Calculated properties

HfTiSi2 (hafnium titanium silicide) [Cmmm], under 5 GPa pressure by DFT (PBEsol) (remark: doubtful) -> mean Fermi speed 4.344 10⁵ m/s
WNbCN [P4/mmm], on the lattice of TiNbCN by DFT (LDA) (remark: doubtful) -> mean Fermi speed 6.325 10⁵ m/s
In-Cd compound In2Cd [I4/mmm], lattice fixed to that of Hg2Cd by DFT (LDA) (remark: doubtful) -> mean Fermi speed 12.76 10⁵ m/s
Ce-Cu-Bi compound CeCuBi [F-43m] by DFT (r2SCAN) -> mean Fermi speed 0.976 10⁵ m/s, largest local magnetic moment (spin contribution) 0.812 Bohr magnetons
AgAlOSe [Pmm2], under 1.5 GPa pressure by PBE+D3(BJ) -> mean Fermi speed 5.378 10⁵ m/s
HfN [P63/mmc], +1% biaxial strain in the (0001) plane by DFT (r2SCAN) (remark: doubtful) -> mean Fermi speed 5.042 10⁵ m/s
Ni-Cu compound NiCu [Cmmm], under 12 GPa pressure by DFT (LDA) -> mean Fermi speed 3.466 10⁵ m/s
Pt2SbAs [P-6m2], (0001) biaxial strain, ε = -1% by DFT (PBE) (remark: doubtful) -> mean Fermi speed 6.533 10⁵ m/s
L12 LaPb3 [Pm-3m], (001) biaxial strain, ε = -1% by DFT (r2SCAN) (remark: doubtful) -> mean Fermi speed 5.440 10⁵ m/s
HfVCN [P3m1] by DFT (PBEsol) -> mean Fermi speed 4.377 10⁵ m/s
cobalt monosilicide [P63/mmc] by RPBE (remark: doubtful) -> mean Fermi speed 3.453 10⁵ m/s
AuGaTe2 (gold gallium telluride) [P3m1], (0001) biaxial strain, ε = +2% by DFT (LDA) (remark: doubtful) -> mean Fermi speed 3.674 10⁵ m/s
Ni-Al compound NiAl2 [P-3m1], -0.8% uniaxial deformation along [0001] by rev-vdW-DF2 (remark: doubtful) -> mean Fermi speed 5.766 10⁵ m/s
W-Co-Ni compound W2CoNi [P4/mmm], lattice fixed to that of Fe2CoNi by DFT (PBE) (remark: doubtful) -> mean Fermi speed 2.763 10⁵ m/s
Ir3Pd [Pm-3m], on the lattice of Ni3Pd by DFT (PBEsol) (remark: doubtful) -> mean Fermi speed 4.949 10⁵ m/s
La-V-Zn compound LaVZn2 [P4/mmm], lattice fixed to that of LaMnZn2 by DFT (PBEsol) -> mean Fermi speed 2.314 10⁵ m/s, spin polarisation in the vicinity of the Fermi level 27.06 %, largest local magnetic moment (spin contribution) 1.314 Bohr magnetons
Mg2PdZn [P4/mmm], +1% uniaxial strain along [001], other dimensions held by DFT (PBE) (remark: doubtful) -> mean Fermi speed 9.375 10⁵ m/s
ZrAl2Sn [Pmm2] by DFT (LDA) (remark: doubtful) -> mean Fermi speed 4.835 10⁵ m/s
niobium phosphide [P63/mmc], NiAs-type before relaxation by DFT (PBE) (remark: doubtful) -> mean Fermi speed 2.939 10⁵ m/s
Ni-Ag compound NiAg [R-3m], +1.5% strain along the [0001] axis, no transverse cell relaxation by DFT (PBE) -> mean Fermi speed 3.103 10⁵ m/s
L12-ordered Au3Cu, -1% uniaxial deformation along [001] by r²SCAN+D4 -> mean Fermi speed 8.947 10⁵ m/s, ΔE vs. the undeformed cell 0.356 meV atom⁻¹, uniaxial tensile stress (negative in compression) -0.690 GPa
fcc lanthanum [Fm-3m] by rSCAN -> mean Fermi speed 4.074 10⁵ m/s
rock-salt cadmium selenide by DFT (PBEsol) -> mean Fermi speed 4.367 10⁵ m/s, modulus of rigidity (Hill average) 30.35 GPa, Hill Young's modulus EH 79.73 GPa, c11 124.6 GPa, c12 44.72 GPa, c44 25.22 GPa; vs experiment: CdSe (P63mc): shear modulus = 15.3 GPa, Young's modulus = 42.17 GPa (polycrystal, 295 K, from pulse-echo speeds of sound)
Ti-Co compound TiCo [Pm-3m] by DFT (PBEsol) -> mean Fermi speed 3.224 10⁵ m/s, structural energy difference relative to the P-6m2 form -369.2 meV atom⁻¹
L12 PdFe3 [Pm-3m] by DFT (PBE) (remark: doubtful) -> mean Fermi speed 2.781 10⁵ m/s
HfZrCSe [R3m], (0001) biaxial strain, ε = +2.4% by DFT (PBE) (remark: doubtful) -> mean Fermi speed 4.958 10⁵ m/s
α′-Ag3In by DFT (PBEsol) -> mean Fermi speed 12.21 10⁵ m/s, modulus of rigidity (Hill average) 26.93 GPa, Hill Young's modulus EH 74.35 GPa, c11 119.5 GPa, c12 95.50 GPa, c44 45.88 GPa; vs experiment: Ag3In (alloy, P63/mmc): Young's modulus = 82.3 GPa (303 K, nanoindentation)
HgSb3 (mercury antimonide) [I4/mmm], lattice fixed to that of HgBi3 by DFT (PBE) -> mean Fermi speed 9.099 10⁵ m/s
ZrN [P63/mmc], started as P-3m1 by optB86b-vdW (remark: doubtful) -> mean Fermi speed 4.588 10⁵ m/s
L12 Pt3Ag [Pm-3m] by WC (remark: doubtful) -> mean Fermi speed 4.053 10⁵ m/s
Ag-Cu-Al compound AgCuAl2 [P4mm], lattice fixed to that of AgCuIn2 by rev-vdW-DF2 (remark: doubtful) -> mean Fermi speed 9.214 10⁵ m/s
Nb2AsP [Imm2], (100) biaxial strain, ε = +2% by DFT (PBEsol) (remark: doubtful: the k-mesh, or the interpolation on it, may be too coarse) -> mean Fermi speed 3.493 10⁵ m/s